compound & symmetry & case & theory & remark & result & lab value \\
\hline
W2MoSi6 & Fmmm & (010) surface, 7.9 Å film & DFT (r2SCAN) & - & D(E) averaged from about 0.2 eV below to about 0.2 eV above E$_{F}$ 0.466 states/eV per atom & - \\
ordered Sn$_{0.5}$Ge$_{0.5}$Bi$_{2}$Te$_{4}$ & Cm, monoclinic & - & HSE06@PBE & doubtful: the step to a band edge, which was taken from another method's bands, may not hold here & computed smallest direct gap 0.198 eV & - \\
TaNb$_{2}$AlCN$_{3}$ & Pmm2, orthorhombic & - & MACE-MPA-0 (machine-learned potential) & - & ΔE$_{f}$ -0.77 eV atom⁻¹ & - \\
PdF$_{4}$ (palladium tetrafluoride) & I4$_{1}$md, tetragonal & (100) slab, 6.6 Å thick layer & PET-OMAD-S (machine-learned potential) & - & surface energy γ 0.65 J m⁻² & - \\
(11$\bar{2}$0) Ga$_{2}$AlP$_{2}$As surface & P3m1, trigonal & 5.9 Å thick layer & PBE0@PBE & - & IP 6.15 eV & - \\
CaZrSb2 & R-3m & (11-20) surface, 4.2 Å film & SevenNet-0 (machine-learned potential) & - & surface energy γ 0.71 J m⁻² & - \\
cubic K3Sb & Fm-3m & (110) surface, 11.9 Å film & HSE06@PBE & - & electron affinity 2.07 eV & K3Sb (cubic, Fm-3m): electron affinity = 0.9 eV (p-type) \\
Ge$_{4}$H & - & 2D form, outermost H replaced by Cl & DFT-PBE & - & average distance from each atom to its closest neighbor 2.364 Å; z$_{max}$ − z$_{min}$ of the atomic positions 15.10 Å; distance from a substituent to the closest unsubstituted atom of the slab 2.176 Å & - \\
wurtzite ZnTe & P63mc & (11-20) surface, 6.4 Å film & DFT (LDA) & doubtful: it includes the strain energy of another functional's geometry & surface energy γ 0.47 J m⁻² & ZnTe (F-43m): surface energy = 0.56 J/m² ((110) face, fracture energy, fracture experiments) \\
ordered Ge$_{0.5}$Si$_{0.5}$CrTe$_{3}$ & R3, rhombohedral & 2D form, 1L & r2SCAN+rVV10 & doubtful: it includes the strain energy of another functional's geometry & ΔE$_{f}$ -0.23 eV atom⁻¹ & - \\
Ga$_{13}$C$_{2}$ & R$\bar{3}$m, rhombohedral & - & PBE+D3(BJ) & doubtful: it includes the strain energy of another functional's geometry & ΔE$_{f}$ 0.23 eV atom⁻¹ & - \\
HfGeSiN4 & Cc & - & PET-OMAD-S (machine-learned potential) & - & incompressibility 178 GPa & - \\
ordered InGa$_{0.5}$Al$_{0.5}$O$_{3}$ & R3, rhombohedral & neutral Al on the Ga site ($\mathrm{Al_{Ga}}$), supercell of 40 atoms & DFT-PBE & - & computed largest E$_{g}$ near the Fermi energy 1.902 eV; computed gap between the highest occupied and lowest unoccupied levels 1.902 eV & - \\
TiSi$_{2}$O$_{6}$ & C222, orthorhombic & Sb atom occupying a Si lattice site ($\mathrm{Sb_{Si}}$), doped with 25% antimony & DFT (LDA) & - & highest spin magnetic moment among all atomic sites 0.197 μB & - \\
FeSe & - & As substituting for Se in a sheet, 5.56% As & DFT-PBEsol & doubtful & D(E) averaged from about 0.4 eV below to about 0.4 eV above E$_{F}$ 0.795 states/eV per atom & - \\
Ta$_{2}$O$_{3}$Se & P3m1, trigonal & - & PBE+D3(BJ) & - & unit-cell parameter a 3.064 Å; c 10.56 Å; theoretical density 9.457 g/cm³; average distance from each atom to its closest neighbor 2.175 Å; mean bond length at the Ta site for 3-fold coordination 2.092 Å & - \\
ordered Sn$_{0.375}$Si$_{0.125}$Ge$_{0.5}$ & P3m1, trigonal & neutral Ge monovacancy ($\mathrm{V_{Ge}}$) (site 2 of 4), supercell of 32 atoms & DFT-PBE & - & mean outward relaxation of the nearest neighbours around the defect -0.363 Å; largest host-atom relaxation distance 0.605 Å & - \\
(100) PbFCl-type yttrium oxychloride surface & - & 9.8 Å thick layer & DFT-PBEsol & doubtful: it includes the strain energy of another functional's geometry & surface energy γ 0.85 J m⁻² & - \\
NbMoSe$_{4}$ & Pmmn, orthorhombic & 2D form, 1L & DFT (r2SCAN) & doubtful: it includes the strain energy of another functional's geometry & ΔE$_{f}$ -0.83 eV atom⁻¹ & - \\
BaTaSbO6 & P312 & (11-20) surface, 8.1 Å film & SevenNet-0 (machine-learned potential) & - & surface energy γ 0.86 J m⁻² & - \\
(100) ordered Mg$_{0.5}$Zn$_{0.5}$O surface & Pmn2$_{1}$, orthorhombic & 6.6 Å thick layer & PBE+D3(BJ) & - & computed smallest direct gap 2.353 eV & Mg0.5Zn0.5O (alloy, P63mc): band gap = 4.5 eV (film) \\
ScSnSe2I & I-4m2 & (100) surface, 9.0 Å film & hybrid DFT (HSE06) & - & computed smallest direct gap 2.079 eV & - \\
WMoSe4 & P-6m2 & neutral Se-on-W antisite, 24-atom cell, from the pure elements & MACE-MPA-0+D3(BJ) (machine-learned potential) & - & E$_{form}$ 3.61 eV & - \\
Sc$_{2}$Ge$_{2}$S$_{5}$ & P$\bar{3}$m1, trigonal & Ti atom occupying a Sc lattice site ($\mathrm{Ti_{Sc}}$), 1-in-8 replacement & rev-vdW-DF2 & - & unit-cell parameter a 3.744 Å; c 15.15 Å; average bond length at the dopant site (6 nearest neighbors) 2.537 Å; volumetric strain based on volume per atom -1.130 % & - \\
WMo2 & Cmcm & (001) surface, 11.1 Å film & DFT (r2SCAN) & doubtful: it includes the strain energy of another functional's geometry & surface energy γ 3.19 J m⁻² & - \\
HfGe$_{2}$Si$_{3}$N$_{8}$ & C2, monoclinic & neutral Si monovacancy ($\mathrm{V_{Si}}$) (site 1 of 2), pure-element reservoirs, 28-atom supercell & PET-OMat-S (machine-learned potential) & - & E$_{form}$ 6.04 eV & - \\
CrSiTe$_{3}$ (chromium silicon telluride) & R$\bar{3}$, rhombohedral & - & vdW-DF-cx & doubtful: the result may have an error that comes from the set-up or the analysis & m$_{h}$* (harmonic average over directions) 0.904 m_0 & - \\
ordered In$_{0.5}$Al$_{0.5}$GaO$_{3}$ & R3, rhombohedral & - & PBE+D3(BJ) & - & effective mass of electrons 0.25 m_0 & - \\
ordered Si$_{0.25}$Ge$_{0.75}$ & P3m1, trigonal & - & hybrid DFT (HSE06) & - & computed energy band gap 0.44 eV & - \\
h-MgO & P63/mmc & neutral Mg vacancy, 32-atom cell & hybrid DFT (HSE06) & - & computed largest E$_{g}$ near the Fermi energy 4.042 eV; computed gap between the highest occupied and lowest unoccupied levels 0.471 eV; M$_{tot}$ per cell 2 μB; highest spin magnetic moment among all atomic sites 0.459 μB & undoped MgO (rock-salt, Fm-3m): band gap = 7.8 eV (approximate) \\
(110) Ta$_{2}$VC$_{3}$ surface & I4/mmm, tetragonal & 8.7 Å thick layer & DFT-PBE & doubtful: the k-mesh, or the interpolation on it, may be too coarse & D(E) averaged from about 0.2 eV below to about 0.2 eV above E$_{F}$ 0.470 states/eV per atom & - \\
C14 YOs2 & P63/mmc & Hf substituting for Y, 1 in 12 & DFT-PBEsol & - & substitutional energy -0.14 eV & - \\